Q: What does DFT (LDA) give for Pd₂SbHg in No. 225?
A: The average volume per atom is 17.4 Å^3/atom.

Task: estimate the PET-OMat-S (machine-learned potential) result for Sn₂CuAuPd₄ in No. 38.
Answer: average volume per atom 16.6 Å^3/atom

Task: estimate the DFT (PBE) result for Sr2MgWO6 in I4/m (+1% biaxial strain in the (001) plane).
Answer: average volume per atom 12.9 Å^3/atom

Q: What does DFT (PBEsol) give for LiNaIn2Se4 in I-4?
A: The average volume per atom is 28.2 Å^3/atom.

Q: What does DFT (PBE) give for TiZrHf₂O₈ in No. 25 (-1% biaxial strain in the (001) plane)?
A: The average volume per atom is 20.0 Å^3/atom.

Task: estimate the rSCAN result for TiGeSi₂O₈ in No. 71 (-2% biaxial strain in the (100) plane).
Answer: average volume per atom 8.6 Å^3/atom

Q: What does optB88-vdW give for WSeTe in No. 186?
A: The average volume per atom is 24.2 Å^3/atom.

Q: What does MACE-MPA-0 (machine-learned potential) give for Sn₃PO₄F₃ in No. 146?
A: The average volume per atom is 18.7 Å^3/atom.
Experimentally, it has a volume of 17.34 Å³/atom (diffraction).